With LDA, we obtain for PbSi4CGe4 (Imm2, no. 44) ((001) in-plane biaxial strain of +3%) an atomic volume of 20.2 Å³ per atom.
With PBEsol, we obtain for BiInNi2 (P4mm, no. 99) (at 8 gigapascals) an atomic volume of 16.2 Å³ per atom.
Calculations on cubic cobalt monogermanide (at 10 gigapascals) with SevenNet-0 (machine-learned potential) yield an atomic volume of 11.9 Å³ per atom.
Calculations on Sr2AsF (P4/mmm, no. 123) with r2SCAN yield an atomic volume of 26.2 Å³ per atom.
With SevenNet-0+D3(BJ) (machine-learned potential), we obtain for HgNa2GeO4 (Pmm2, no. 25) an atomic volume of 12.0 Å³ per atom.
With PET-MAD-S 1.6 (machine-learned potential), we obtain for RbCsF2 (P4/mmm, no. 123) an atomic volume of 24.9 Å³ per atom.
With PBE, we obtain for NiAs-type MnSe (P63/mmc) (+1% biaxial strain in the (0001) plane) an atomic volume of 19.3 Å³ per atom. In experiments on unstrained MnSe (P63mc), the volume is 24.70 Å³/atom (diffraction).
Calculations on Ba2RuTaO6 (Fm-3m) with MACE-MPA-0 (machine-learned potential) yield an atomic volume of 13.8 Å³ per atom.
Calculations on hafnium monosilicide (Cmmm, no. 65) with PBEsol yield an atomic volume of 17.1 Å³ per atom. Experiment gives HfSi (Pnma) a volume of 16.97 Å³/atom (diffraction).
With non-SCC DFTB (tight binding), we obtain for α-cristobalite SiO2 (P41212) an atomic volume of 13.5 Å³ per atom. Experimentally, it has a volume of 14.35 Å³/atom (diffraction).
With PET-MAD-S 1.6 (machine-learned potential), we obtain for Ti2V2Si3Ge (Pmm2) (-3% uniaxial strain along [001]) an atomic volume of 14.1 Å³ per atom.
Calculations on chalcopyrite CdSiAs2 (I-42d) (+3% biaxial strain in the (001) plane) with WC yield an atomic volume of 24.2 Å³ per atom.
Calculations on ferroelectric sodium nitrite with WC yield an atomic volume of 13.5 Å³ per atom. Experimentally, it has a volume of 13.92 Å³/atom (diffraction).
With optB88-vdW, we obtain for HgSnAsBi (R3m, no. 160) (at 2 gigapascals) an atomic volume of 33.3 Å³ per atom.
Calculations on Nb4O5S5 (P-1, no. 2) with PBEsol yield an atomic volume of 22.6 Å³ per atom.
Calculations on Al6AgCo3Ru2 (P-3m1, no. 164) with PBE yield an atomic volume of 13.1 Å³ per atom.
Calculations on PdCs2C2 (P-3m1, no. 164) (at 1 gigapascals) with PET-OMat-S (machine-learned potential) yield an atomic volume of 29.2 Å³ per atom. As measured, PdCs2C2 (P-3m1) at ambient pressure has a volume of 29.02 Å³/atom (diffraction).
With GFN1-xTB (tight binding), we obtain for Ge3Si (P-6m2, no. 187) (-3% [0001] uniaxial strain) an atomic volume of 23.3 Å³ per atom.
Calculations on HfSnO3 (R-3, no. 148) ((0001) in-plane biaxial strain of -1.5%) with optB88-vdW yield an atomic volume of 17.4 Å³ per atom.
With SCAN, we obtain for CsCl-type PdMg an atomic volume of 15.5 Å³ per atom. In experiments on PdMg (Pm-3m), the volume is 15.78 Å³/atom (diffraction).
With r2SCAN, we obtain for Mo4WZrN6 (P3m1, no. 156) (+1.5% [1-100] uniaxial strain) an atomic volume of 10.4 Å³ per atom.
Calculations on Ga2In2PSbAs2 (C2, no. 5) (+1.5% [010] uniaxial strain) with PBE yield an atomic volume of 27.4 Å³ per atom.
Calculations on Ag2In4Sn (I4mm) (+0.8% biaxial strain in the (100) plane) with PBEsol yield an atomic volume of 22.9 Å³ per atom.
Calculations on NbRuSr2O6 (P4/mmm, no. 123) with PBEsol yield an atomic volume of 12.5 Å³ per atom.